Calculated properties

tetragonal ordered Na0.5Li0.5H (space group P4/mmm, No. 123) by PBE+D3(BJ) -> volume 11 A^3/atom
damiaoite (PtIn2) by RPBE -> volume 23 A^3/atom [lab value: volume = 21.37 Å³/atom (diffraction)]
2H-NbSe2 by vdW-DF-C09 -> volume 22 A^3/atom [lab value: volume = 21.44 Å³/atom (diffraction)]
In2PAs (space group P-4m2) by DFT-PBE -> volume 28 A^3/atom
hexagonal ordered W0.75Mo0.25S2 (space group P-6m2, No. 187) by PBE+D3(BJ) -> volume 17 A^3/atom
rhombohedral ordered In0.5Ga0.5Se0.5Te0.5 (space group R3m, No. 160), +1.2% biaxial strain parallel to (0001) by PBE+D3(BJ) -> volume 30 A^3/atom
PtNiGeSi (space group Pm), +3% biaxial strain in the (100) plane by PET-OMat-S (machine-learned potential) -> volume 15 A^3/atom
BN (space group F-43m), at 4.5 GPa by GFN1-xTB (tight binding) -> volume 6 A^3/atom [lab value: BN (F-43m) at ambient pressure: volume = 5.91 Å³/atom (diffraction)]
rhombohedral NbRu (space group R-3m, No. 166) by DFT-PBE -> volume 16 A^3/atom [lab value: NbRu (P4/mmm): volume = 15.88 Å³/atom (diffraction)]
2H-Au by revPBE+D3(BJ) -> volume 17 A^3/atom [lab value: volume = 17.77 Å³/atom (diffraction)]
rhombohedral ordered In0.75Ga0.25Sb (space group R3m, No. 160), +1.5% uniaxial deformation along [0001] by PET-MAD-S 1.6 (machine-learned potential) -> volume 34 A^3/atom
monoclinic AuInI4 (space group C2/m, No. 12) by BLYP+D3 -> volume 38 A^3/atom
MnP-type NiSi (space group Pnma, No. 62), at 6 GPa by DFT-r2SCAN -> volume 12 A^3/atom [lab value: NiSi (Pnma) at ambient pressure: volume = 12.15 Å³/atom (diffraction)]
tetragonal ordered SnS0.5Se0.5 (space group P4/mmm, No. 123) by revTPSS -> volume 26 A^3/atom
tetragonal ordered Sr0.5Ca0.5HfO3 (space group P4/mmm, No. 123) by DFT-PBEsol -> volume 14 A^3/atom
rhombohedral LaYAl2O6 (space group R32, No. 155) by MACE-MPA-0+D3(BJ) (machine-learned potential) -> volume 11 A^3/atom
monoclinic Cr3WMo2N6 (space group Cm, No. 8), -1% uniaxial deformation along [010] by DFT-PBEsol -> volume 9 A^3/atom
InGaAl2O6 (space group R3), -2% uniaxial strain along [0001] by RPBE -> volume 10 A^3/atom
LiMg7 (space group P-6m2), +0.5% biaxial strain in the (0001) plane by DFT-PBEsol -> volume 22 A^3/atom
YScInN3 (space group Imm2) by DFT-PBEsol -> volume 13 A^3/atom
hexagonal RuSi (space group P6_3/mmc, No. 194) by DFT-PBE -> volume 14 A^3/atom
B1 LaSb, -2% biaxial strain parallel to (001) by PET-OMat-S (machine-learned potential) -> volume 34 A^3/atom [lab value: unstrained LaSb (Fm-3m): volume = 34.35 Å³/atom (diffraction)]
Hf3Zr2C2N3 (space group Cm), -1.5% biaxial strain in the (100) plane by PET-OMAD-S (machine-learned potential) -> volume 12 A^3/atom
hexagonal Ta2NbN3 (space group P-6m2, No. 187) by DFT-PBE -> volume 11 A^3/atom
tetragonal LaNbO4 (space group P-4m2, No. 115) by SevenNet-0 (machine-learned potential) -> volume 13 A^3/atom [lab value: LaNbO4 (C2/c): volume = 13.95 Å³/atom (diffraction)]
monoclinic TaNb3VN5 (space group Cm, No. 8), -3.6% biaxial strain parallel to (001) by PET-OMat-S (machine-learned potential) -> volume 10 A^3/atom
monoclinic Sb4As3I3 (space group Cm, No. 8), +4.5% uniaxial deformation along [001] by PBE+D3(BJ) -> volume 30 A^3/atom
tetragonal Fe2CoPd (space group P4/mmm, No. 123) by EAM (force field) -> volume 12 A^3/atom
trigonal NbCrN2 (space group P3m1, No. 156) by DFT-PBEsol -> volume 11 A^3/atom
rhombohedral ordered In1.5Ga0.5O3 (space group R32, No. 155), +0.75% biaxial strain parallel to (10-10) by DFT-PBEsol -> volume 12 A^3/atom
rhombohedral NiZrO3 (space group R3c, No. 161) by SevenNet-l3i5 (machine-learned potential) -> volume 12 A^3/atom
tetragonal ordered In0.5Al0.5As (space group P4/mmm, No. 123) by r2SCAN+rVV10 -> volume 21 A^3/atom